* AlMn4Ti in F-43m: r²SCAN a-axis length 6.616 Å, density 6.757 g/cm3, average distance from each atom to its closest neighbor 2.468 Å, mean interatomic distance between aluminum and its 16 nearest neighbouring atoms 2.773 Å
* Co7CuNb3Ti in R3m: r²SCAN a-axis length 4.735 Å, cell parameter along the c axis 23.02 Å
* cubic inverse perovskite Ca3GeO: r²SCAN a-axis length 4.715 Å [lab value: a = 4.728 Å (diffraction)]
* ScSeTe in Cmcm, P_Te defect, x_P = 8.33%: r²SCAN a-axis length 4.050 Å, unit-cell edge length b 14.64 Å, cell parameter along the c axis 5.401 Å, avg. dopant–NN distance (4 neighbors) 2.662 Å, change in average atomic volume -1.514 %
* ClINbSe2 in P-1: r²SCAN+D3(BJ) a-axis length 6.618 Å, unit-cell edge length b 6.779 Å, cell parameter along the c axis 7.322 Å
* S2Ti in I4_1/amd, Mo_Ti defect, substituted fraction x = 1/8: r²SCAN a-axis length 6.918 Å, cell parameter along the c axis 9.758 Å, avg. dopant–NN distance (6 neighbors) 2.420 Å, change in average atomic volume -1.098 %
* Al in Immm, Nb_Al defect, substituted fraction x = 1/48: GGA-PBEsol a-axis length 2.859 Å, unit-cell edge length b 2.839 Å, cell parameter along the c axis 3.988 Å, avg. dopant–NN distance (12 neighbors) 2.810 Å, change in average atomic volume 0.120 %
* zinc-blende BeSe in F-43m, Sn substituting for Se, 1 in 27: r²SCAN a-axis length 5.184 Å, avg. dopant–NN distance (4 neighbors) 2.435 Å, change in average atomic volume 1.260 %
* MgPd5Te in P4/mmm, I substituting for Te, 1 in 4: r²SCAN a-axis length 4.030 Å, cell parameter along the c axis 7.370 Å, avg. dopant–NN distance (8 neighbors) 2.712 Å, change in average atomic volume 0.767 %
* MgPd2Pt5 in C2/m, Ni_Pd defect, substituted fraction x = 1/8: r²SCAN a-axis length 5.521 Å, unit-cell edge length b 5.522 Å, cell parameter along the c axis 8.333 Å, avg. dopant–NN distance (12 neighbors) 2.750 Å, change in average atomic volume -0.773 %
* Sc6PtBi2 in P31m: r²SCAN a-axis length 7.841 Å, cell parameter along the c axis 3.949 Å
* CInYb3 in Pm-3m, Ge_C defect, substituted fraction x = 1/7: r²SCAN (remark: doubtful) a-axis length 4.967 Å, avg. dopant–NN distance (6 neighbors) 2.716 Å